According to DFT (PBE), ordered Si₂.₅Ge₀.₅N₄ [Pm] (under biaxial strain of -1.5% in the (001) plane) has a mean electron mass of 0.47 electron masses.
According to DFT-LDA, MgZrTiO5 [Amm2] has a hole mass (harmonic mean over directions) of 2.879 m_e.
At the AM05 level, SrAl₂Si₂ [P3̄m1] (at 1 gigapascals) shows a theoretical band gap of 0.00 eV.
According to Stillinger-Weber (force field), ordered HgS₀.₆Se₀.₄ [I4̄m2] (using the Cd₅S₃Se₂ cell parameters) has a shear modulus (Hill average) of 21.82 GPa, a Young's modulus (Hill average) of 58.75 GPa, an elastic constant C11 of 95.60 GPa, an elastic constant C12 of 42.60 GPa, an elastic constant C13 of 52.58 GPa and an elastic constant C33 of 85.14 GPa.
According to DFT (PBEsol), AuHgPbSb₂ [Cm] has a volume of 27.1 Å³ per atom.
At the SevenNet-0 (machine-learned potential) level, Li2NiIn [F-43m] (+1.2% biaxial strain in the (111) plane) shows an energy relative to the unstrained cell of 1.245 meV/atom and a mean in-plane stress, positive in tension of 1.109 GPa.
At the DFT (r2SCAN) level, Ag₃In₃Bi₂ [Pm] (at 3 gigapascals) shows a density of states within about 0.2 eV of the Fermi level of 0.365 states/eV per atom.
According to RPBE+D4, aluminium nitride [F4̄3m] (remark: without LO-TO splitting) has a top optical phonon of 670 cm⁻¹. Experiment gives AlN (F-43m) a highest zone-centre phonon of 646 cm⁻¹ (film, infrared spectroscopic ellipsometry).
At the DFT (PBE) level, lead hafnium oxide [P4mm] shows a density of 9.807 g/cm³, a mean distance to the nearest neighbour of 2.161 Å, a lattice constant a of 4.163 Å, a lattice constant c of 4.238 Å and a shortest distance from Pb to another atom of 2.593 Å.
At the CHGNet 0.3.0 (machine-learned potential) level, CsAgO [I4/mmm] (+1.5% [100] uniaxial strain) shows a volume of 28.4 Å³ per atom. Measurements on unstrained CsAgO (I4/mmm) find a volume of 26.96 Å³/atom (diffraction).
According to DFT (PBE), LaAl₂N₃ [P3̄m1] has a density of states within about 0.2 eV of the Fermi level of 0.241 states/eV per atom.
At the EAM (force field) level, L12-ordered Fe₃Pt (under biaxial strain of +1% in the (001) plane) shows a lowest optical phonon at the zone centre (negative if imaginary) of 140.9 cm⁻¹.